## YLuNb₂O₈ (I4̄)
HSE06 hybrid DFT results
E_f: -3.34 eV/atom

## MoNi₄ (I4/m)
MS2 results
D(E) averaged from about 0.4 eV below to about 0.4 eV above E_F: 1.059 states/eV per atom

## Hf₆CuAg₅ (Cmm2)
GGA-PBEsol results
atomic volume: 18.4 Å^3/atom

## Ag₄ZnCuAl₂ (Cmmm)
HSE06 hybrid DFT results
min. optical phonon freq. at Γ (imag. as negative): 53.22 cm⁻¹

## BaSrCdAs₂ (Cmc2₁)
GGA-PBEsol results
calculated E_gap: 0.58 eV

## Mg₃Y₃ZnSi₂ (P6̄2m)
GGA-PBEsol results
min. optical phonon freq. at Γ (imag. as negative): 120.2 cm⁻¹
phonon-limited basal-plane resistivity at 300 K: 64.06 micro-ohm cm
phonon-limited resistivity along the c axis at 300 K: 63.52 micro-ohm cm
e-ph coupling constant: 0.300
electronic MFP λ_e (T = 300 K): 4.695 nm

## Cd₅PbSe₄Te₂ (P3m1)
HSE06 hybrid DFT results
calculated E_gap: 1.22 eV

## CaAlAg₄ (F4̄3m)
r2SCAN meta-GGA results
atomic volume: 19.8 Å^3/atom

## Ta₃Pd₂ (I4/mmm), (001) plane strained biaxially by +2%
EAM (force field) results
atomic volume: 17.5 Å^3/atom

## Cu₂AlBSe₄ (I4̄)
r2SCAN meta-GGA results
lattice parameter along the a axis: 5.424 Å
unit-cell edge length c: 10.44 Å
density ρ: 5.197 g/cm3
nearest-neighbor distance averaged over all atoms: 2.208 Å

## ZrNbMo (I4mm)
r2SCAN-L results
D(E) averaged from about 0.2 eV below to about 0.2 eV above E_F: 1.255 states/eV per atom
mean Fermi velocity ⟨v_F⟩: 3.196 10⁵ m/s

## SnHfO₃ (P2₁/m)
GGA-PBEsol results
E_f: -2.63 eV/atom

## Pb4GeSn3 (Amm2)
MACE-MPA-0 (machine-learned potential) results
E_f: 0.18 eV/atom

## ordered CdS₀.₂₅Te₀.₇₅ (Amm2)
r2SCAN+D3(BJ) results
calculated E_gap: 0.70 eV

## HfZrO2 (P321)
optB88-vdW results
E_f: -2.93 eV/atom

## Rh₃CuIn₄ (P4/mmm)
HSE06 hybrid DFT results
atomic volume: 16.5 Å^3/atom

## Lu2C (P-3m1)
HSE06 hybrid DFT results
calculated E_gap: 0.00 eV

## ScIrCoGa (F-43m)
BEEF-vdW results
elastic stiffness constant C44: 91.67 GPa
Poisson's ratio from the Hill-averaged bulk and shear moduli: 0.295
polycrystalline longitudinal elastic wave velocity v_l: 5.084 km/s
transverse acoustic velocity v_T in polycrystalline form: 2.742 km/s
Debye temperature Θ_D from the average sound velocity: 373.1 K

## KTaO₃ (Pm3̄m), strained +2.4% in shear between [110] and [001]
r2SCAN0 results
calculated E_gap: 4.53 eV
observed: unstrained KTaO3 (Pm-3m): band gap = 3.6 eV (powder, diffuse reflectance absorption spectroscopy)

## CsK2Na2H5 (C2/m)
r2SCAN meta-GGA results
conduction-band effective mass: 0.65 m_0

## In₄Ga₃N₃As₄ (R3m)
r2SCAN meta-GGA results
min. optical phonon freq. at Γ (imag. as negative): 29.32 cm⁻¹

## Pt₂CuAl₂ (P3m1)
HSE06 hybrid DFT results
atomic volume: 15.7 Å^3/atom

## ScPtRhIn (F4̄3m)
r2SCAN meta-GGA results
atomic volume: 16.9 Å^3/atom

## SbSeCl (C2/m), +3% biaxial strain in the (100) plane, other dimensions held
r2SCAN+D3(BJ) results
remark: without LO-TO splitting
highest-frequency Γ mode without LO–TO splitting: 230 cm⁻¹